Compound & Symmetry & Theory & Volume [Å³/atom] & expt. \\
\hline
Fe2P-type Pt2Ge & - & SevenNet-l3i5 (machine-learned potential) & 15.9 & - \\
ordered Ta0.5Nb0.5C & R-3m, no. 166 & PET-OMat-S (machine-learned potential) & 11.3 & - \\
hcp Mn & P63/mmc & PBEsol & 10.3 & Mn (I-43m): volume = 12.20 Å³/atom (diffraction) \\
PtMgO2 & R-3m, no. 166 & PBE & 11.7 & - \\
NaLiTaNbO6 & R3 & LDA & 11.5 & - \\
PdPt3Ge2Si2 & Cc & PET-OMAD-S (machine-learned potential) & 15.4 & - \\
CuPt-ordered Ga0.5Al0.5As & - & PET-MAD-S 1.6 (machine-learned potential) & 22.9 & - \\
LaCu2Si2 & I4/mmm & PBE & 17.2 & - \\
LiC6 & P6/mmm & MACE-MPA-0 (machine-learned potential) & 8.5 & - \\
zinc blende cadmium selenide & F-43m, no. 216 & PBEsol & 28.1 & CdSe (P63mc): volume = 28.05 Å³/atom (diffraction) \\
PdAg3 & Pm-3m, no. 221 & LDA & 15.5 & - \\
NaAgSc2Te4 & P4/mmm & LDA & 24.9 & - \\
copper & - & SCAN & 11.3 & volume = 11.50 Å³/atom (diffraction) \\
PtSnS2Se2 & P2/m, no. 10 & PET-OMAD-S+D3(BJ) (machine-learned potential) & 20.0 & - \\
gallium phosphide & - & PBE & 20.8 & volume = 20.24 Å³/atom (diffraction) \\
Ag2GdLi & P4/mmm, no. 123 & PET-OMat-S (machine-learned potential) & 22.1 & - \\